First-principles data

Q: What does HSE06 give for a monoclinic CuNiPdLa2(010) slab (P2_1/m, No. 11) (film 8.3 angstroms in thickness)?
A: The calculated band gap is 0.00 eV.

Q: What does HSE06+D3 give for triclinic CuC4NH3I (P-1, No. 2)?
A: The calculated band gap is 2.01 eV.
In experiments on it, the optical gap is 2.28 eV (powder, diffuse reflectance).

Task: estimate the HSE06 result for a hexagonal InCu2Mg(10-10) slab (P6_3/mmc, No. 194) (film 11.3 angstroms in thickness).
Answer: calculated band gap 0.00 eV

Q: What does PBEsol give for a (110) film of InLaMgSr (thickness ~14 Å, Pb replacing the outermost In atoms)?
A: The calculated band gap is 0.00 eV.

Q: What does HSE06 give for an orthorhombic Cd3Se2Te(010) slab (Fdd2, No. 43) (film 13.2 angstroms in thickness)?
A: The calculated band gap is 1.95 eV.

Task: estimate the TASK result for rhombohedral ZnMgAlSbO6 (R3, No. 146).
Answer: calculated band gap 4.10 eV

Q: What does r2SCAN+rVV10 give for V3CoNi2Si3 (P3m1)?
A: The calculated band gap is 0.00 eV.

Task: estimate the PBEsol result for hexagonal RuSc6TeSe (P-6, No. 174).
Answer: calculated band gap 0.00 eV